In the lab, SrMnO3 (P63/mmc) shows a volume of 11.64 Å³/atom (diffraction). MACE-MPA-0 (machine-learned potential) predicts that hexagonal strontium manganite (space group P6₃/mmc) (remark: not the ground state) has a V/N of 12.2 Å³ per atom.

r2SCAN predicts that calcium lead fluoride (Ca₃PbF₈) (space group P4/mmm) has a V/N of 14.3 Å³ per atom.

LDA predicts that B3 aluminum phosphide (-0.75% uniaxial strain along [001]) has a V/N of 20.1 Å³ per atom.

PBEsol predicts that cesium yttrium bromide (Cs₃YBr₆) (space group Fm3̄m) has a V/N of 45.1 Å³ per atom.

PET-OMAD-S (machine-learned potential) predicts that ordered GaTe₀.₅S₀.₅ (space group P4/mmm) (at 1 GPa) has a V/N of 20.9 Å³ per atom.

MACE-MPA-0 (machine-learned potential) predicts that Cd₃SeTe₂ (space group P3̄m1) has a V/N of 27.2 Å³ per atom.

Measurements on MgSiO3 (Pbcn) find a volume of 11.19 Å³/atom (diffraction). PBE gives protoenstatite (magnesium metasilicate) a V/N of 11.1 Å³ per atom.

r2SCAN gives ruthenium cobalt silicide (RuCo₂Si₆) (space group Immm) (at 10 GPa) a V/N of 12.7 Å³ per atom.

PET-OMAD-S (machine-learned potential) predicts that ordered Sn₀.₃₇₅Si₀.₁₂₅Ge₀.₅ (space group Amm2) has a V/N of 26.7 Å³ per atom.

PBE gives CoNiCu (space group P3m1) a V/N of 11.2 Å³ per atom.

PBEsol+D3 gives indium aluminum phosphide (InAl₂P₃) (space group P3m1) a V/N of 22.0 Å³ per atom.

As measured, Li3Sb (P63/mmc) has a volume of 19.88 Å³/atom (diffraction). LDA predicts that hexagonal Li3Sb (space group P63/mmc) has a V/N of 18.6 Å³ per atom.